Computed values

With r2SCAN, we obtain for chalcopyrite MgSnAs$_2$ in I-42d a D$_{calc}$ of 4.396 g/cm³, an average nearest-neighbor distance ⟨d$_{NN}$⟩ of 2.619 Å, a cell parameter a of 6.092 Å, a c-axis lattice parameter of 11.92 Å and a ⟨d⟩ from the Mg site to its 4 NNs of 2.620 Å.

With r2SCAN, we obtain for Na$_4$ZnAs$_2$ (sodium zinc arsenide) in R-3m an atomic volume of 26.7 Å³/atom.

Calculations on Sn2GeSe3 in Cm with LDA yield an atomic volume of 24.3 Å³/atom.

With r2SCAN, we obtain for intermetallic LuPd in Cmcm (remark: without LO-TO splitting) a top zone-centre optical mode of 154 cm^-1.

With r2SCAN, we obtain for intermetallic Pd$_3$Pt$_5$ in Amm2 an atomic volume of 15.2 Å³/atom.

Calculations on Ba2CaSeO6 in Fm-3m with HSE06 yield a D$_{calc}$ of 5.935 g/cm³, an average nearest-neighbor distance ⟨d$_{NN}$⟩ of 2.071 Å, a cell parameter a of 8.184 Å, a Ba–neighbour distance averaged over the 6 closest atoms of 2.904 Å and a Ca–neighbour distance averaged over the 6 closest atoms of 2.290 Å.

Calculations on AuAg2Zn in P4/mmm with optB88-vdW yield a near-Fermi-level density of states (DOS, window half-width ≈ 0.2 eV) of 0.278 states/eV per atom and a ⟨v$_F$⟩ of 11.89 10⁵ m/s.

Calculations on intermetallic Sr$_2$Au in P-3m1 with r²SCAN-L yield a calculated E$_g$ of 0.00 eV.

Calculations on intermetallic TaAuAl in I4mm with LDA yield a calculated E$_g$ of 0.00 eV.

With PET-OMat-S (machine-learned potential), we obtain for Li2LaS3 in P-3m1 an atomic volume of 21.0 Å³/atom.

With PBEsol, we obtain for Ga$_2$BAs$_3$ in Imm2 (remark: without LO-TO splitting) a top zone-centre optical mode of 606 cm^-1.

With HSE06, we obtain for 4H-metallic silver ((0001) plane strained biaxially by +1%) an atomic volume of 18.0 Å³/atom. In experiments on unstrained Ag (P63/mmc), the volume is 18.04 Å³/atom (diffraction).